Crystal; Symmetry; System; Method; Volume [Å³ per atom]; experimental value
trigonal Mg3O2Te; P-3m1; -; revTPSS; 14.5; -
scheelite-type sodium lanthanum double tungstate; I-4; -; DFT (PBE); 14.4; -
InBi5; P-62m; -; DFT (PBEsol); 29.5; -
wurtzite copper monochloride; -; -0.8% uniaxial strain along [1-100]; PET-OMAD-S+D3(BJ) (machine-learned potential); 17.8; unstrained CuCl (P63mc): volume = 21.25 Å³/atom (diffraction)
cubic RbW2O6; Fd-3m; +0.8% biaxial strain in the (001) plane; DFT-LDA; 15.1; -
rhombohedral calcium titanium trioxide; R3m; -; PET-OMat-S (machine-learned potential); 12.0; CaTiO3 (Pnma): volume = 11.17 Å³/atom (diffraction)
cubic calcium pyrotantalate; Fd-3m; -; PW91+U; 13.2; volume = 12.67 Å³/atom (diffraction)
orthorhombic Ti8CN3; C222; -; GFN1-xTB (tight binding); 12.4; -